Computed values

Formula & Symmetry & System & Theory & Remark & Result & experiment \\
\hline
PrPdCd & P-62m & - & r2SCAN & 4f moments left out & net moment 0.0 μB per atom & - \\
In2Ti2O7 & Fd-3m & - & r2SCAN & - & energy of formation -2.6 eV per atom & - \\
Pt₃YGe & P4mm & - & r2SCAN+rVV10 & - & energy of formation -1.0 eV per atom & - \\
CoFe₃Nb₂ & P6₃/mmc & - & PBEsol & - & shear modulus 104 GPa; Young's modulus 271 GPa & - \\
(011) Ga₃IrTb surface & Pnma & - & r2SCAN & - & surface energy 1.3 J/m² & - \\
ScNbGe & P4/nmm & - & r2SCAN & - & bulk modulus 120 GPa & - \\
GaHo₃S₆ & Cmc2₁ & - & G₀W₀@r2SCAN & 4f levels left out & calculated band gap by G0W0 3.55 eV & band gap 3.03 eV (powder, optical absorption edge) \\
InAsTe₃ & P2₁/m & - & HSE06 & - & energy of formation -0.1 eV per atom & - \\
(101) PtScSi surface & Pnma & - & r2SCAN & - & work function 3.5 eV & - \\
CoNi7Si8 & Pm & - & r2SCAN & - & density 6.08 g/cm³; energy above competing phases 3 meV/atom; cohesive energy 5.14 eV/atom; states at Fermi level 0.26 per eV per atom & - \\
corundum-type Mg4Ta2O9 & P-3c1 & (10-12) surface, on: cation & r2SCAN & - & adsorption energy of CO on a metal or metalloid ion -0.45 eV; adsorption energy of H2O on a metal or metalloid ion -1.22 eV; adsorption energy of CO on a metal or metalloid ion less that of H2O 0.77 eV & - \\
Ge₃Si₁₃ & P1 & - & r2SCAN & - & density 2.94 g/cm³; energy above competing phases 5 meV/atom; cohesive energy 4.52 eV/atom & - \\